{"compound": "tantalum nickel arsenide Ta₂NiAs", "space_group": "P2₁/m", "system": "(1 0 0) surface plane", "method": "the study of adsorption in HSE06 (starting from r2SCAN's structures)", "E_ads(H) from HSE06 [eV]": -0.847}
{"compound": "magnesium zinc sulfide Mg₃ZnS₄", "space_group": "P4̄3m", "system": "(2 1 0) surface plane", "method": "r2SCAN+rVV10", "surface energy σ [J/m^2]": 0.98}
{"compound": "HgCd₂Se₂S", "space_group": "Cmc2₁", "method": "r2SCAN+rVV10", "bulk modulus B [GPa]": 56}
{"compound": "Rb₂(SH)I", "space_group": "P2₁/m", "method": "r2SCAN+rVV10", "modulus of elasticity in shear [GPa]": 6, "elastic modulus [GPa]": 15}
{"compound": "Pd-Au-Ga compound Pd₃AuGa₄", "space_group": "R3", "system": "(101̄1) surface plane, slab: large", "method": "RPBE", "RPBE adsorption energy of CO [eV]": -0.76}
{"compound": "Mg-Mn-Pt-Sn compound Mg₃₂MnPt₁₆Sn₁₅", "space_group": "Fmm2", "method": "PBEsol", "remark": "the magnetic order is undecided", "largest atomic magnetic moment [μ_B]": 3.81, "saturation magnetization [T]": 0.04, "Fermi-level spin polarization magnitude [%]": 6}
{"compound": "Sc-Mg-Co compound Sc₅MgCo₄", "space_group": "P4/mmm", "method": "r²SCAN", "mass density [g/cm³]": 4.68, "E_hull (compound itself excluded from the hull) [meV/atom]": 3, "atomisation energy per atom [eV atom⁻¹]": 4.33, "total DOS at the Fermi energy [per eV per atom]": 0.37}
{"compound": "PrNi4B", "space_group": "P6/mmm", "method": "r²SCAN", "bulk modulus B [GPa]": 161}
{"compound": "scandium hafnium nitride Sc₅HfN₅", "space_group": "C2/m", "system": "(0 0 1) surface plane", "method": "RPA, on RPBE's structures", "adsorption energy of CO in the random phase approximation [eV]": -3.38}
{"compound": "Ba₃Ge₂Se₇", "space_group": "P2₁/c", "system": "K dopant on a Ba site", "method": "the study of a defect (r2SCAN+rVV10, against HSE06's band edges, with one trapped carrier's self-interaction removed)", "impurity formation energy for a Fermi level at the center of the band gap [eV]": -0.44}
{"compound": "Mg-Ga-Al compound MgGa₂Al", "space_group": "Pnma", "method": "r2SCAN+rVV10", "mass density [g/cm³]": 4.43, "E_hull (compound itself excluded from the hull) [meV/atom]": 52, "atomisation energy per atom [eV atom⁻¹]": 2.97, "total DOS at the Fermi energy [per eV per atom]": 0.30}
{"compound": "(0 1 0) CdAlSbTe surface", "space_group": "Pmn2₁", "method": "r2SCAN+rVV10", "surface energy σ [J/m^2]": 0.35}
{"compound": "Ge3SiO8", "space_group": "P3221", "method": "HSE06 under pressure (with r2SCAN's cells and pressures)", "HSE06 minimum direct gap deformation potential dE_g^dir/d ln V [eV]": -1.73}
{"compound": "ilmenite CdSnO3", "space_group": "R-3", "method": "r²SCAN", "mass density [g/cm³]": 7.12, "E_hull (compound itself excluded from the hull) [meV/atom]": 0, "atomisation energy per atom [eV atom⁻¹]": 4.18, "experimental value": "CdSnO3 (perovskite type, Pnma): density 7.615 g/cm³ (X-ray cell volume)"}
{"compound": "nickel zinc germanide Ni₁₃ZnGe₈", "space_group": "P3₁21", "method": "r²SCAN", "total magnetic moment per atom [μB per atom]": 0.00}
{"compound": "hexagonal close-packed lutetium", "method": "r2SCAN+rVV10", "modulus of elasticity in shear [GPa]": 37, "elastic modulus [GPa]": 89, "experimental value": "shear modulus 27.2 GPa (single crystal, Hill average of measured single-crystal constants), Young's modulus 68.6 GPa (hcp, 298 K)"}